First-principles data

formula & symmetry & method & remark & formation energy [eV/atom] & measured \\
\hline
HfTiCoNi & Amm2 & RPA@r2SCAN & - & -0.3 & - \\
Ba$_4$Ag$_3$AuSb$_4$ & C2 & r2SCAN meta-GGA & - & -0.9 & - \\
Ni3Sn & P63/mmc & r2SCAN+rVV10 & doubtful: it includes the strain energy of another functional's geometry & -0.2 & formation enthalpy = -93.8 kJ/mol \\
AgAlCl$_3$Br & P1 & r2SCAN meta-GGA & - & -1.4 & - \\
W$_2$SeS$_2$Te & P1 & SevenNet-0+D3(BJ) (machine-learned potential) & - & -0.7 & - \\
AgInTe$_2$O$_8$ & C2/m & r2SCAN meta-GGA & - & -0.9 & - \\
Ti$_4$PtAg & P4/mmm & r2SCAN meta-GGA & - & -0.4 & - \\
Mg4RhZn & P4/mmm & r2SCAN meta-GGA & - & -0.2 & - \\
InAl4Sb5 & Cm & GGA-PBEsol & - & -0.1 & - \\
Al$_2$B$_2$NAs$_3$ & Cm & HSE06 hybrid DFT & - & -0.2 & - \\
CoNbO3 & R-3 & GGA-PBEsol & not the ground state & -1.8 & - \\
IrNiCuAl$_3$ & P4mm & r2SCAN meta-GGA & - & -0.7 & - \\
Cu$_2$ZrP$_2$ & P$\bar{3}$m1 & LAK & - & -0.7 & - \\
Au5Ag & P-62m & PET-MAD-S 1.6 (machine-learned potential) & - & 0.0 & - \\
ZnPbSn$_2$P$_3$Sb & P1 & GGA-PBEsol & - & 0.0 & - \\
Ca$_3$PdAg$_2$ & P4/mmm & GGA-PBEsol & - & -0.4 & - \\
MgHg$_3$Zn$_2$S$_2$Se$_4$ & P1 & GGA-PBEsol & - & -0.5 & - \\
ScPd$_2$Al$_3$ & P6/mmm & PET-OMat-S (machine-learned potential) & - & -0.8 & - \\
MgVI$_3$Br & C2/m & HSE06+D3(BJ) & - & -1.5 & - \\
NbZr$_2$SiC$_4$ & P3m1 & r2SCAN meta-GGA & - & -0.2 & - \\
Cd$_5$STe$_4$ & I$\bar{4}$ & DFT-LDA & - & -0.4 & - \\
Mn$_5$Si & R32 & RPA@PBEsol & doubtful: it includes the strain energy of another functional's geometry & -0.1 & - \\
KBaSb & F$\bar{4}$3m & PET-OMat-S (machine-learned potential) & - & -0.8 & - \\
Ga$_4$SeS$_3$ & Cm & r2SCAN+rVV10+SOC & - & -0.8 & - \\